Computed values

When Nb (biaxial ε∥ = -0.8%, (110) plane) is calculated with ADP (force field), the volume is 17.6 Å^3/atom. In the lab, unstrained Nb (Im-3m) shows a volume of 18.07 Å³/atom (diffraction). We ran PBEsol on CoAuMnGe (F-43m) and found that its total magnetic moment per atom is 1.20 μ_B/atom. We ran r2SCAN on ordered ScP0.5As0.5 (P6_3/mmc) and found that its bulk elastic modulus is 97 GPa. We ran MS-B86bl on AgCu4Pd (F-43m) and found that its average DOS within approximately ±0.2 eV of the Fermi level is 0.409 states/eV per atom. We ran r2SCAN on SnNb2Pb3O9 (P-3m1) and found that its ρ_calc is 8.756 g/cm3, its average distance from each atom to its closest neighbor is 2.167 Å, its a is 5.779 Å, its unit cell dimension c is 7.016 Å and its Sn-site bond length averaged over the 6 nearest neighbours is 2.055 Å. We ran SevenNet-l3i5 (machine-learned potential) on Zn3CoCa (Pm-3m) and found that its bulk elastic modulus is 65 GPa. We ran r2SCAN0 on Hg3Mg3Se5Te (P3m1) and found that its calculated direct band gap is 0.977 eV. When B-Ta2O5 (biaxial ε∥ = +1%, (100) plane) is calculated with evGW@r2SCAN, the calculated direct band gap is 5.551 eV. In the lab, unstrained Ta2O5 (Amm2) shows a band gap of 4.0 eV (powder, diffuse reflectance).